Calculated properties

Q: What does revPBE give for the (1 0 0) face of orthorhombic nickel germanide (5.4 Å film)?
A: The electron work function is 4.35 eV.

Task: estimate the DFT-PBE result for the (0 0 1) face of beta-manganese dioxide (7.2 Å film) (remark: not the ground state).
Answer: electron work function 5.56 eV
Experiment gives MnO2 (β, P42/mnm) a work function of 5.38 eV (pyrolytic, n-type, high vacuum after heat treatment).

Q: What does DFT-PBEsol give for a (110) film of Au (about 9 Å thick, with Ni for the outermost Au)?
A: The electron work function is 4.78 eV.

Task: estimate the DFT-r2SCAN result for the (1 1 0) face of NaCl-type lanthanum monotelluride (11.3 Å film).
Answer: electron work function 2.69 eV

Q: What does DFT-PBEsol give for an isolated sheet of monoclinic MoTaSe<sub>4</sub> [#8] (2 layers)?
A: The electron work function is 5.53 eV.

Q: What does DFT (LDA) give for a Br<sub>I</sub><sup>0</sup> center in a sheet of La<sub>2</sub>C<sub>2</sub>IBr (24-atom cell) (remark: doubtful)?
A: The electron work function is 5.25 eV.

Task: estimate the DFT-PBE result for the (1 1 0) face of CrB-type NiZr (6.3 Å film).
Answer: electron work function 2.98 eV

Q: What does DFT (LDA) give for the (001) surface of epsilon-Ti2N [P42/mnm] (7.5 Å film)?
A: The electron work function is 3.40 eV.

Task: estimate the DFT (LDA) result for the (11-20) surface of ZrVC2 [R-3m] (6.2 Å film).
Answer: electron work function 3.76 eV

Q: What does r²SCAN+rVV10 give for a Se<sub>P</sub> center (site 5 of 6) in a sheet of GeSiP<sub>2</sub> (16.7% Se) (remark: doubtful)?
A: The electron work function is 4.14 eV.

Q: What does AM05 give for the (1 1 0) face of zinc-blende indium phosphide (12.5 Å film) (remark: doubtful: the run may have ended in a false, metastable or unconverged electronic or spin state)?
A: The electron work function is 5.31 eV.
In the lab, it shows a work function of 4.65 eV ((110) face).

Q: What does DFT-PBE give for the (100) surface of GaPb2Sn2 [P2/c] (18.3 Å film)?
A: The electron work function is 3.90 eV.